Simulation summary

formula; space group; case; measured; functional; result
YTaO4; P-4m2; -; YTaO4 (M' monoclinic, P2/c): formation enthalpy -2067 kJ/mol, or -3.571 eV/atom (powder, 298 K, oxide melt solution calorimetry with literature oxide enthalpies); GGA-PBEsol; enthalpy of formation -3.17 eV atom⁻¹
Mn3Co3GaSn; P4mm; -; -; GGA-PBEsol; computed bandgap energy 0.00 eV
Ta2NbP3; P-62m; -; -; RPBE; electronic density of states near the Fermi level (within about 0.4 eV) 0.209 states/eV per atom
Cd2V2O7; Fd-3m; with the lattice vectors of Cd2Ta2O7; -; TPSS; effective mass of electrons 0.75 m0
ScInAlN3; P3m1; with the lattice vectors of ScGaAlN3; -; PBE0; computed Eg (direct) 4.349 eV
Cs2S3; Cmc21; -; volume 34.21 Å³/atom (diffraction); GGA-PBE; V/N 36.8 Å³/atom
TaMo3; Pm-3m; -; -; r²SCAN; "electronic density of states near the Fermi level (within about 0.2 eV) 1.414 states/eV per atom; average Fermi velocity 3.384 10⁵ m/s"
GaAlP2; R3m; -; -; GGA-PBE; bulk modulus 80 GPa
PtPdNi2Ge4; Pm; -; -; r²SCAN; V/N 14.9 Å³/atom
KGeI2Br; P4/mmm; -; -; GGA-PBEsol; enthalpy of formation -1.02 eV atom⁻¹
Mn2GaSi; Pmn21; no spin; -; GGA-PBE; "electronic density of states near the Fermi level (within about 0.2 eV) 1.443 states/eV per atom; energy relative to the FM-initialized state 114.9 meV per Mn atom"
spinel MgTi2O4; -; ε_biax = -0.8% in the (001) plane; -; GFN1-xTB (tight binding); V/N 9.2 Å³/atom
Sm6CoNiSn; Immm; -; -; GGA-PBE; "unit cell dimension a 9.406 angstrom; lattice constant b 9.929 angstrom; lattice constant c 10.39 angstrom"
WMoC2; Pmm2; [100], [010] shear strain component = +1.12%; -; PET-OMat-S (machine-learned potential); "total energy per atom referenced to zero strain 1.047 meV/atom; shear stress component 2.708 GPa"
NiAl3; R-3m; -1.5% biaxial strain in the (0001) plane; -; CHGNet 0.3.0 (machine-learned potential); "total energy per atom referenced to zero strain 2.374 meV/atom; mean in-plane normal stress in the tension-positive convention -1.894 GPa"
BaPbTi2O6; P4mm; -; -; GGA-PBEsol; hole effective mass (harmonic mean over directions) 1.573 m0